optB86b-vdW run on orthorhombic Ga2 Ru1 (Fddd) finished: energy of formation = -0.38 eV per atom [measured: formation enthalpy = -123 kJ/mol (give or take 0.017, by direct synthesis calorimetry)]
optB88-vdW run on rhombohedral Na3Li(SO4)2·6H2O (R3c) finished: volume = 9.6 Å³ per atom
HSE06+D3 run on Rh2S3 (Pbcn) finished: computed band gap = 1.17 eV [measured: band gap = 0.8 eV (300 K, thermal activation)]
DFT (r2SCAN) run on cubic RbBH4 (F-43m) finished: cohesive energy = 3.16 eV per atom
DFT (r2SCAN) run on NaCl-type KBr finished: electronic permittivity = 2.44 [measured: electronic permittivity = 2.43]
MS2 run on Sr2PbO4-type Cd2SnO4 finished: lattice constant a = 5.587 Å, lattice constant b = 9.939 Å, lattice constant c = 3.209 Å [measured: a = 5.546, b = 9.888, c = 3.193 Å (diffraction, on the paper's own axes)]
r2SCAN+D3 run on Na2SO3 (P-3) finished: volume = 12.7 Å³ per atom [measured: volume = 13.10 Å³/atom (diffraction)]
PBE0 run on orthorhombic O18 Se5 Sr2 V3 (Pnma) finished: lattice constant a = 17.069 Å, lattice constant b = 10.679 Å, lattice constant c = 9.094 Å [measured: a = 16.921, b = 10.644, c = 9.059 Å (293 K, diffraction, on the paper's own axes)]
HSE06+D3 run on orthorhombic Bi1 P1 S4 (Ibca) finished: computed least direct gap = 2.28 eV
DFT-PBEsol run on wolframite-type MgWO4 (remark: the highest of several in any direction) finished: LO phonon at Γ = 904 cm⁻¹
PBE+D3 run on cubic SiB6 (remark: D3 may have made this false) finished: energy of formation = 0.45 eV per atom [measured: SiB6 (phase not stated): formation enthalpy = -122 kJ/mol]
revPBE+D3 run on B1 PbTe finished: bulk modulus = 44 GPa [measured: bulk modulus = 39.8 GPa]
r2SCANh run on cristobalite-type BPO4 (remark: of the electrons alone, at long wavelengths) finished: refractive index = 1.58, birefringence = 0.00555 [measured: refractive index = 1.597 (high-cristobalite type, at 589 nm, mean index), size of the birefringence = 0.0056 (at 589 nm)]
DFT-PBEsol run on inverse Heusler Fe2CoSi (F-43m) finished: energy of formation = -0.40 eV per atom
rVV10 run on ε-TeI4 finished: energy of formation = -0.09 eV per atom [measured: TeI4 (phase not stated): formation enthalpy = -41.1 kJ/mol, or -0.0852 eV/atom (298 K)]
OFR2 run on B31 RhGe finished: lattice constant a = 5.634 Å, lattice constant b = 3.318 Å, lattice constant c = 6.389 Å [measured: a = 5.7, b = 3.25, c = 6.48 Å (diffraction, on the paper's own axes)]
DFT (LDA) run on Ru2TiSi (Fm-3m) finished: computed band gap = 0.00 eV [measured: band gap = 0.24 eV (polycrystal)]
r2SCAN+D4 run on spinel ZnFe2O4 (Fd-3m) (remark: the highest polar mode's) finished: TO phonon at Γ = 492 cm⁻¹
vdW-DF-cx run on rhombohedral C1 Ni1 O3 (R-3c) finished: spin moment of Ni = 1.52 μB [measured: ordered moment = 1.9 μB (for Ni, at 4.5 K, by neutron diffraction, on a powder)]
revTPSS run on tetragonal SrC2 (I4/mmm) finished: energy of formation = -0.10 eV per atom [measured: formation enthalpy = -0.26 eV/atom (298 K)]
AM05 run on C40 NbSi2 finished: volume = 14.3 Å³ per atom [measured: volume = 14.60 Å³/atom (diffraction)]
revPBE run on tetragonal Ag2 Gd1 (I4/mmm) finished: volume = 23.1 Å³ per atom [measured: volume = 21.84 Å³/atom (diffraction)]
BEEF-vdW run on monoclinic Al4 W1 (Cm) finished: lattice constant a = 5.272 Å, lattice constant b = 17.789 Å, lattice constant c = 5.232 Å, cell angle β = 99.97 degrees
BEEF-vdW, with its ensemble's spread run on C15 NbCr2 (Fd-3m) finished: energy of formation = -0.01 eV per atom [measured: formation enthalpy = -5 kcal/mol (298 K)]